Calculated properties

We ran r2SCAN+U on Mn2O4H (P2_1, #4) and found that its largest local moment is 3.22 Bohr magnetons, its magnetization is 1.33 T, its absolute spin polarisation at the Fermi level is 100 % and its ferromagnetic stabilization energy relative to the lowest competing magnetic order is 46.6 meV per magnetic atom.
We ran r2SCAN on sodium hexachlorotitanate(III) (Pmma, #51) and found that its largest local moment is 0.78 Bohr magnetons, its magnetization is 0.05 T and its ferromagnetic stabilization energy relative to the lowest competing magnetic order is 0.0 meV per magnetic atom.
We ran r2SCAN on HgCuLi4O4 (Pmm2, #25) and found that its largest local moment is 0.61 Bohr magnetons, its magnetization is 0.00 T and its ferromagnetic stabilization energy relative to the lowest competing magnetic order is -44 meV per magnetic atom.
When Pt5Zr2Sc2U (Cmcm, #63) is calculated with r2SCAN, the largest local moment is 2.04 Bohr magnetons, the magnetization is 0.00 T, the absolute spin polarisation at the Fermi level is 0.0 % and the ferromagnetic stabilization energy relative to the lowest competing magnetic order is -6 meV per magnetic atom.
When MnB2O4 (C222) is calculated with r2SCAN+U, the largest local moment is 4.40 Bohr magnetons, the magnetization is 0.00 T and the ferromagnetic stabilization energy relative to the lowest competing magnetic order is -4 meV per magnetic atom.
When MoMnN2 (R3m, #160) is calculated with r2SCAN, the largest local moment is 3.83 Bohr magnetons, the magnetization is 0.00 T and the ferromagnetic stabilization energy relative to the lowest competing magnetic order is -235 meV per magnetic atom.
We ran r2SCAN on Ru2FeSr3O9 (P4/mmm, #123) and found that its largest local moment is 3.59 Bohr magnetons, its magnetization is 0.60 T, its absolute spin polarisation at the Fermi level is 56 % and its ferromagnetic stabilization energy relative to the lowest competing magnetic order is 26 meV per magnetic atom.
When HfCoCsI7 (R3m, #160) is calculated with PBE, the largest local moment is 2.23 Bohr magnetons, the magnetization is 0.00 T and the ferromagnetic stabilization energy relative to the lowest competing magnetic order is -11 meV per magnetic atom.
When DyCrB4 (Pbam) is calculated with PBEsol (remark: 4f moments left out), the largest local moment is 0.72 Bohr magnetons, the magnetization is 0.00 T and the ferromagnetic stabilization energy relative to the lowest competing magnetic order is -20 meV per magnetic atom.
We ran r2SCAN on SnMn2BaSb (P4/nmm, #129) and found that its largest local moment is 4.15 Bohr magnetons, its magnetization is 0.00 T, its absolute spin polarisation at the Fermi level is 0.0 % and its ferromagnetic stabilization energy relative to the lowest competing magnetic order is -120 meV per magnetic atom.
When manganese(II) phosphide (P4_2/nmc, #137) is calculated with r2SCAN, the largest local moment is 4.11 Bohr magnetons, the magnetization is 0.00 T and the ferromagnetic stabilization energy relative to the lowest competing magnetic order is -263.7 meV per magnetic atom.
We ran r2SCAN+U on GaMoO9As2 (P4cc, #103) and found that its largest local moment is 0.42 Bohr magnetons, its magnetization is 0.00 T and its ferromagnetic stabilization energy relative to the lowest competing magnetic order is -1 meV per magnetic atom.
When calcium iridate (Cmcm, #63) is calculated with PBE, the largest local moment is 0.27 Bohr magnetons, the magnetization is 0.00 T, the absolute spin polarisation at the Fermi level is 0.0 % and the ferromagnetic stabilization energy relative to the lowest competing magnetic order is -1 meV per magnetic atom. Experiment gives CaIrO3 (Cmcm) a saturation moment per atom of 0.008 μB (polycrystal, 5 K, SQUID magnetometry).
When O3-potassium chromium disulfide is calculated with PBE, the largest local moment is 2.77 Bohr magnetons, the magnetization is 0.42 T and the ferromagnetic stabilization energy relative to the lowest competing magnetic order is 0.0 meV per magnetic atom. Experiment gives KCrS2 (R-3m) an ordered moment of 3.04 μB (powder, for Cr, neutron diffraction).
When CuCs2O3 (C2/c, #15) is calculated with r2SCAN+rVV10, the largest local moment is 0.92 Bohr magnetons and the magnetization is 0.25 T.
We ran r2SCAN+rVV10 on Cu2BiLiO4 (P4/mmm, #123) and found that its largest local moment is 0.48 Bohr magnetons, its magnetization is 0.00 T and its ferromagnetic stabilization energy relative to the lowest competing magnetic order is -39.3 meV per magnetic atom.